Computed values

compound  symmetry  theory  remark  top optical phonon [cm-1]  observed
Sr3Lu(PO4)3  R3c  r2SCAN  without LO-TO splitting  1123  -
YBi2O4I  P4/mmm  r2SCAN+rVV10  without LO-TO splitting  538  -
B2SO6  Ibam  r2SCAN+rVV10  without LO-TO splitting  1333  -
Tl₂SrF₄  No. 139  HSE06  without LO-TO splitting  337  -
NaCl3  R-3m  r2SCAN  without LO-TO splitting  285  -
Na₅CuO₂S  No. 123  r2SCAN  without LO-TO splitting  663  -
Na₄LiMg₂AlF₁₂  No. 146  r2SCAN  without LO-TO splitting  647  -
tungsten oxytribromide  No. 71  r2SCAN+rVV10  without LO-TO splitting  471  -
2H-molybdenum disulfide  No. 194  r2SCAN+rVV10  without LO-TO splitting  475  highest zone-centre phonon 470 cm⁻¹ (300 K, infrared reflectivity)
Li₂TlSb  No. 225  r2SCAN  without LO-TO splitting  224  -
Na2Ag2Br3Cl  P4/mmm  r2SCAN  without LO-TO splitting  192  -
SrPb₂F₆  No. 71  HSE06  without LO-TO splitting  320  -
Lu₃In₃GeF₂₂  No. 148  r2SCAN  without LO-TO splitting  657  -
CsPdPSe4  I4/mcm  r2SCAN+rVV10  without LO-TO splitting  466  -
Tl₂AgCuI₄  No. 121  r2SCAN  without LO-TO splitting  141  -
GaTeF  No. 58  r2SCAN+rVV10  without LO-TO splitting  592  -
zinc selenocyanate  No. 82  r2SCAN+rVV10  without LO-TO splitting  2219  -
Ti₂O₃(C₂O₄)  No. 2  r2SCAN+rVV10  without LO-TO splitting  1590  -
KAlSi₂O₆  No. 1  r2SCAN  without LO-TO splitting  1140  -
NaAlV₂O₇  No. 14  r2SCAN  without LO-TO splitting  1030  -
LiGe2N3  Cmc21  r2SCAN  without LO-TO splitting  880  -
magnesium hexafluorostannate  No. 148  r2SCAN+rVV10  without LO-TO splitting  623  -
clausthalite (lead selenide)  -  r2SCAN+rVV10  without LO-TO splitting  44  zone-centre TO phonon 44 cm⁻¹ (300 K)
Sc(CN₂)F  No. 47  HSE06  without LO-TO splitting  2114  -